First-principles data

BeLiAgGeS4 (I-4) by PBEsol => volume 18.5 Å³ per atom
monoclinic AgAuCl4 (C2/c) by r²SCAN+D3(BJ) => volume 24.3 Å³ per atom [lab value: volume 24.88 Å³/atom (diffraction)]
cubic CuZn3Te4 (P-43m) by r²SCAN => density of states within about 0.2 eV of the Fermi level 0.504 states/eV per atom
RuGe2 (I4/mcm) by r²SCAN => density of states within about 0.4 eV of the Fermi level 0.491 states/eV per atom, highest zone-centre vibration of the computed cell 279.4 cm⁻¹
rhombohedral SrSiF (R-3m) by PBEsol => mean electron mass 0.29 electron masses
monoclinic InAl3N2As2 (Cm), on the lattice of GaAl3N2As2 by r²SCAN (remark: doubtful: two programs disagree under PBEsol) => mean distance from the In site to its first shell of neighbours 2.173 Å
cubic Nb3Ta (Fm-3m) by PET-MAD-S 1.6 (machine-learned potential) => longitudinal speed of sound in a polycrystal 3.582 km/s, transverse speed of sound in a polycrystal 1.274 km/s, elastic Debye temperature 163.7 K
monoclinic TiSn3S6Se2 (C2/m), on the lattice of HfSn3S6Se2 by HSE06 => calculated band gap 1.02 eV
orthorhombic Al2Te5 (Cmc2_1), -1% biaxial strain in the (001) plane by HSE06+D3 => calculated smallest direct gap 1.807 eV, energy relative to the unstrained cell 1.141 meV/atom, mean in-plane stress, positive in tension -0.550 GPa
WP2 (C2/m), +3% biaxial strain in the (100) plane by r²SCAN => volume 15.3 Å³ per atom [lab value: unstrained WP2 (C2/m): volume 14.60 Å³/atom (diffraction)]
rhombohedral RbYSe2 (R3m) by PBEsol => energy of formation -1.74 eV per atom
BaAu2SiSe4 (I222) by r²SCAN => hole mass (harmonic mean over directions) 0.466 m_e
rhombohedral Sr2AgP (R-3m) by WC => calculated band gap 0.71 eV
cubic Li12SbAs3 (Pm-3m) by PET-OMat-S+D3(BJ) (machine-learned potential) => bulk modulus 43 GPa
monoclinic Na2Ge2O5 (C2/m) by LDA+U => calculated band gap 1.72 eV
trigonal In4P2AsSb (P3m1), -3% biaxial strain in the (0001) plane by LDA => energy relative to the unstrained cell 20.12 meV/atom, mean in-plane stress, positive in tension -3.986 GPa